r2SCAN+U run on distorted infinite-layer CaFeO2 finished: spin polarisation of a current along its best direction = 0.0 %, largest altermagnetic splitting = 0.00 eV, mean altermagnetic splitting = 0.000 eV, lead of the best altermagnetic order over the best other = -14.2 meV per magnetic atom
r2SCAN+U run on nickel selenite (NiSeO3) (#62) finished: density = 5.59 g/cm³
r²SCAN run on Ga2AlN3 (Cmc21) finished: electronic permittivity by r2SCAN = 4.96
r²SCAN run on Sr2MgGe2O7 (#113) finished: net magnetic moment = 0.00 μB per atom
r2SCAN+rVV10 run on Cs2CrTiCl6 (#12) finished: density = 3.54 g/cm³, energy above competing phases = 26 meV/atom, cohesive energy = 3.83 eV/atom
GGA-PBE run on manganese dioxide (MnO2) (#10) finished: computed least direct gap = 0.73 eV [experiment: MnO2 (P42/mnm): band gap 0.26 eV (powder)]
HSE run on KI (Pm-3m) finished: computed least direct gap = 4.70 eV [experiment: KI (Fm-3m): band gap 6.3 eV]
r²SCAN run on molybdenum ferrite (Fe2MoO4) (#28) finished: volume = 11.0 Å³ per atom
r2SCAN+U+rVV10 run on TiBr2Cl (#63) (remark: the magnetic order is undecided) finished: largest atomic moment = 0.86 μB, magnetisation = 0.10 T, lead of parallel spins over the best other order = 0.0 meV per magnetic atom
r2SCAN+rVV10 run on La3SbTe3 (#9) finished: density = 6.79 g/cm³, cohesive energy = 5.09 eV/atom
r2SCANh run on CdZn2BeTe4 (#121) finished: computed least direct gap = 2.59 eV, density = 5.59 g/cm³
r2SCAN+U run on KTiCl3 (#12) finished: density = 2.43 g/cm³, energy above competing phases = -10 meV/atom
r²SCAN run on Cs3Pb3Bi (#11) finished: computed least direct gap = 0.76 eV
rev-vdW-DF2 run on Si2O3Br2 (#5) finished: computed band gap = 4.71 eV
r2SCAN+rVV10 run on AcRhPo (#216) finished: volume = 28.6 Å³ per atom
r2SCAN+rVV10 run on NbVO4 (#19) finished: formation energy = -2.83 eV per atom
r2SCAN+rVV10 run on BaMn2Ge2 (#139) finished: largest atomic moment = 3.89 μB, magnetisation = 0.00 T, size of the spin polarisation at Fermi level = 0.0 %, lead of parallel spins over the best other order = -112 meV per magnetic atom [experiment: ordered moment 3.6 μB (for Mn, 2 K, neutron diffraction)]
r2SCAN+U fit to orders, mean field run on HeCoF3 (P4/mbm), transition: Néel finished: mean-field Néel temperature by the fit to orders = 809 K
r²SCAN run on Ti2TcBe (#225) finished: computed band gap = 0.00 eV
GGA-PBE run on W3Cr (#223) finished: density = 16.44 g/cm³, energy above competing phases = 106 meV/atom, cohesive energy = 7.22 eV/atom, states at Fermi level = 0.38 per eV per atom
GGA-PBE run on Ba3Al8 (#71) finished: net magnetic moment = 0.00 μB per atom
r²SCAN run on barium iron molybdate (Ba2FeMoO6) (#187) finished: volume = 14.1 Å³ per atom [experiment: Ba2FeMoO6 (Fm-3m): volume 13.13 Å³/atom (diffraction)]
DD-r2SCANH run on Na3PS4 (I-43m) finished: excess of the least direct gap over the band gap by DD-r2SCANH = 0.00 eV
HSEsol run on ordered BeSe0.5S0.5 (#33) finished: formation energy = -1.08 eV per atom
r2SCAN+U run on Th2MoO4(PO4)2 (#15) finished: net magnetic moment = 0.00 μB per atom
HSE run on KLuTiO4 (#129) finished: net magnetic moment = 0.00 μB per atom
r2SCAN+rVV10 run on SrBiO2Br (#123) finished: computed least direct gap = 2.60 eV
GGA-PBE run on Sr2RhTaO6 (P21/c) finished: volume = 12.8 Å³ per atom
GGA-PBE run on CrRe2O6 (#136) finished: density = 9.11 g/cm³, energy above competing phases = 52 meV/atom, cohesive energy = 5.89 eV/atom, states at Fermi level = 0.37 per eV per atom
GGA-PBE run on Sc2Ni (#70), spin-restricted finished: formation energy = -0.32 eV per atom
HSE run on ThZrO4 (P-4m2) finished: computed band gap = 4.48 eV
r2SCAN, on the structure from LAK run on NaZnP (#62) finished: electronic permittivity in r2SCAN = 9.32